- orthorhombic lithium thiogallate: MS2 V/N 19.9 Å³ per atom [experiment: volume 20.01 Å³/atom (diffraction)]
- rock-salt SrO (space group Fm-3m): RPBE V/N 18.2 Å³ per atom [experiment: volume 17.01 Å³/atom (diffraction)]
- orthorhombic KV2O13I3 (space group Ima2): optB86b-vdW V/N 14.7 Å³ per atom [experiment: volume 15.30 Å³/atom (293 K, diffraction)]
- NbPt3 (space group P21/m): B3LYP V/N 16.2 Å³ per atom [experiment: volume 15.35 Å³/atom (diffraction)]
- zinc aluminate spinel: optB86b-vdW V/N 9.6 Å³ per atom [experiment: volume 9.44 Å³/atom (diffraction)]
- orthorhombic strontium plumbate: r2SCAN V/N 14.8 Å³ per atom [experiment: volume 14.54 Å³/atom (diffraction)]
- monoclinic perovskite bismuth manganite (space group C2/c): revPBE V/N 12.9 Å³ per atom
- orthorhombic ZnErCsSe3 (space group Cmcm): PBEsol V/N 28.7 Å³ per atom [experiment: volume 29.45 Å³/atom (153 K, diffraction)]
- monoclinic boron carbide (space group Cm): PET-OMATPES (a learned potential that was trained on r2SCAN), at its own relaxed structure and not DFT's V/N 7.2 Å³ per atom
- tetragonal Ga3Nb5 (space group I4/mcm): rVV10 V/N 17.3 Å³ per atom [experiment: volume 16.78 Å³/atom (diffraction)]
- double perovskite lanthanum magnesium titanate: LDA V/N 11.7 Å³ per atom [experiment: volume 12.10 Å³/atom (diffraction)]
- orthorhombic SnZrS3 (space group Pnma): BLYP (remark: it relaxed far from the starting structure) V/N 33.2 Å³ per atom [experiment: volume 23.63 Å³/atom (295 K, diffraction)]
- cubic BaF2 (space group Fm-3m): r2SCAN+D4 V/N 19.7 Å³ per atom [experiment: volume 19.86 Å³/atom (diffraction)]
- yellow indium(I) chloride: BLYP (remark: it relaxed far from the starting structure) V/N 38.8 Å³ per atom [experiment: volume 29.56 Å³/atom (diffraction)]
- wulfenite (lead molybdate) (space group I41/a): LAK V/N 15.5 Å³ per atom [experiment: volume 14.90 Å³/atom (diffraction)]
- Magnéli phase V5O9 (space group P-1): PBE0 V/N 10.1 Å³ per atom [experiment: volume 9.99 Å³/atom (diffraction)]